Calculated properties

formula  space group  system  theory  volume [Å^3/atom]  measured
CdMgSn  P4/nmm  -  r²SCAN+rVV10  24  -
Cu3Au-type Pt$_3$In  -  (111) in-plane biaxial strain of +0.8%  r²SCAN+D3(BJ)  16  unstrained Pt3In (Pm-3m): volume = 15.86 Å³/atom (diffraction)
β-Li$_3$Sb  -  (001) in-plane biaxial strain of +2%  PBEsol  17  unstrained Li3Sb (Fm-3m): volume = 17.64 Å³/atom (diffraction)
Ti$_3$S$_2$Se$_4$  P3m1  -  LDA  19  -